Calculated properties

According to PBEsol, LaSb$_{2}$ (lanthanum diantimonide) [Cmce] (-1.2% (001) biaxial strain) has an average in-plane stress (σ$_{xx}$ + σ$_{yy}$)/2 (tensile > 0) of -1.288 GPa. At the PBEsol level, CSi$_{7}$ [Cm] shows a density of states within about 0.2 eV of the Fermi energy of 0.068 states/eV per atom. According to PBEsol, PIrO3 [P4mm] (at 5 GPa) has a density of states within about 0.2 eV of the Fermi energy of 0.505 states/eV per atom. According to HSE06@PBE, alpha-Si3N4 [P31c] (-3% biaxial strain in the (0001) plane) has a calculated E$_{gap}$ of 6.64 eV. Experiment gives unstrained Si3N4 (P31c) an optical gap of 5.6 eV (powder, diffuse reflectance edge). According to PBE0@PBE, LiAlZr2O6 [#25] has a calculated E$_{gap}$ of 4.63 eV. According to SCAN, Ru$_{5}$Pt$_{3}$ [P-6m2] has a density of states within about 0.2 eV of the Fermi energy of 1.053 states/eV per atom. According to r2SCAN+rVV10, SbBN2 [P3m1] has a density of states within about 0.4 eV of the Fermi energy of 0.194 states/eV per atom. According to PET-OMat-S (machine-learned potential), an atomically thin sheet of CoCrS$_{2}$Br$_{2}$ has an enthalpy of formation of -0.63 eV/atom. According to PBE, Mo$_{4}$Co$_{3}$ [R3] (at a pressure of 10 GPa) (remark: doubtful) has a density of states within about 0.2 eV of the Fermi energy of 1.295 states/eV per atom and a degree of spin polarisation around E$_{F}$ of -2.61 %. According to r²SCAN, NiZnGa$_{2}$ [P-3m1] (at a pressure of 4 GPa) has a calculated E$_{gap}$ of 0.00 eV. According to PBE, TaTi$_{3}$Si$_{4}$ [Pmmm] (+1.6% uniaxial strain parallel to [100]) has a density of states within about 0.2 eV of the Fermi energy of 0.592 states/eV per atom. According to PBEsol, alpha-titanium (+5.4% shear deformation between [0001] and [1-100]) (remark: doubtful: differences from other cells or methods may come from unequal k-meshes, smearings or other settings; without LO-TO splitting) has a highest-frequency Γ mode without LO–TO splitting of 197 cm^-1. According to PET-OMat-S (machine-learned potential), TiCoNi$_{3}$Si$_{10}$ [R3m] has a C$_{44}$ of 63.32 GPa, a Poisson's ratio from the Hill-averaged bulk and shear moduli of 0.327, a longitudinal sound speed in the polycrystalline material of 6.818 km s⁻¹, a speed of sound (shear waves, polycrystal) of 3.456 km s⁻¹ and a Debye temperature from elastic constants of 480.2 K. At the LDA level, VSnS3Se [P3m1] shows a mean atomic volume of 19.5 Å3/atom. At the HSE06 level, SrSc2HfO6 [Pmc21] shows a calculated E$_{gap}$ of 5.61 eV. At the PBEsol level, GaN (gallium nitride) (-1% (0001) biaxial strain) shows a strain energy of 3.204 meV per atom and an average in-plane stress (σ$_{xx}$ + σ$_{yy}$)/2 (tensile > 0) of -4.459 GPa. At the SevenNet-l3i5 (machine-learned potential) level, ordered Nb$_{0.5}$Ta$_{0.5}$C [P4/mmm] shows a C$_{44}$ of 117.5 GPa, a Poisson's ratio from the Hill-averaged bulk and shear moduli of 0.277, a longitudinal sound speed in the polycrystalline material of 6.945 km s⁻¹, a speed of sound (shear waves, polycrystal) of 3.857 km s⁻¹ and a Debye temperature from elastic constants of 569.3 K. According to PBE+D3(BJ), a sheet of Sb2Te3 (+1.5% biaxial strain in its plane) has a CBM depth below vacuum of 4.37 eV. According to PBEsol, Cs$_{2}$AgTaS$_{4}$ [Fddd] (uniaxial [001] strain of +3%, laterally clamped) has a strain energy of 1.524 meV per atom and a uniaxial tensile stress (negative in compression) of 0.609 GPa. According to PBEsol, ordered Ta$_{0.5}$Nb$_{0.5}$Bi [Pc] has a mass density of 12.85 g/cm³, an average nearest-neighbor distance ⟨d$_{NN}$⟩ of 2.847 Å, a unit cell dimension a of 5.372 Å, a b-axis length of 5.373 Å, a lattice constant c of 6.754 Å and a conventional-cell β of 113.4 degrees. According to PET-MAD-S 1.6+D3(BJ) (machine-learned potential), ordered Ge$_{0.5}$Sn$_{0.5}$S$_{1.5}$Se$_{0.5}$ [P3m1] (-1.5% (0001) biaxial strain) has a strain energy of 5.229 meV per atom and an average in-plane stress (σ$_{xx}$ + σ$_{yy}$)/2 (tensile > 0) of -2.613 GPa. According to PBE, Fe$_{2}$CoCu [P2/m] has a mass density of 8.386 g/cm³, an average nearest-neighbor distance ⟨d$_{NN}$⟩ of 2.524 Å, a unit cell dimension a of 4.419 Å, a b-axis length of 2.524 Å, a lattice constant c of 4.425 Å and a conventional-cell β of 110.0 degrees. At the PBE level, Ge$_{2}$C [P3m1] shows a mean atomic volume of 15.4 Å3/atom. According to MACE-MPA-0+D3(BJ) (machine-learned potential), TiSiO$_{4}$ (titanium orthosilicate) [F-43m] has a longitudinal sound speed in the polycrystalline material of 8.686 km s⁻¹, a speed of sound (shear waves, polycrystal) of 3.728 km s⁻¹ and a Debye temperature from elastic constants of 456.7 K. At the PBE+D3(BJ) level, W$_{3}$SnSe$_{5}$Te$_{3}$ [Pm] (uniaxial [010] strain of -4.5%, laterally clamped) shows a density of states within about 0.4 eV of the Fermi energy of 0.268 states/eV per atom, a strain energy of 22.15 meV per atom and a uniaxial tensile stress (negative in compression) of -7.003 GPa. According to GFN1-xTB (tight binding), ordered Zr$_{0.25}$Ti$_{0.75}$O$_{2}$ [Cmmm] (remark: without LO-TO splitting) has a highest-frequency Γ mode without LO–TO splitting of 685 cm^-1. According to PBEsol, ordered Al$_{0.5}$Ga$_{0.5}$As [P-4m2] (+1.6% (001) biaxial strain) has a lowest ω$_{opt}$(Γ) (< 0 if imaginary) of 58.60 cm^-1. At the PBE level, VWN2 [Imm2] (-3% uniaxial strain along [100]) shows a density of states within about 0.2 eV of the Fermi energy of 0.505 states/eV per atom, an average electron speed at the Fermi level of 4.134 10⁵ m/s, a strain energy of 17.41 meV per atom and a uniaxial tensile stress (negative in compression) of -19.91 GPa. At the PBE level, ZnIn2SiO6 [P4/mmm] (remark: doubtful: it includes the strain energy of another functional's geometry) shows an enthalpy of formation of -1.20 eV/atom. According to PBE, gamma-CuI [F-43m] (+2% biaxial strain in the (111) plane) has a reciprocal of the direction-averaged inverse hole effective mass of 0.444 mₑ, a strain energy of 4.884 meV per atom and an average in-plane stress (σ$_{xx}$ + σ$_{yy}$)/2 (tensile > 0) of 1.370 GPa. In the lab, unstrained CuI (γ, F-43m) shows a hole mass of 1.4 m_e. At the RPBE level, AgAu$_{5}$AlSn [R3m] shows an enthalpy of formation of -0.08 eV/atom. According to PBE, In$_{2}$GaAs$_{3}$ [Imm2] ((001) biaxial strain, ε$_{∥}$ = +2%, ε$_{⊥}$ = 0) (remark: without LO-TO splitting) has a highest-frequency Γ mode without LO–TO splitting of 223 cm^-1.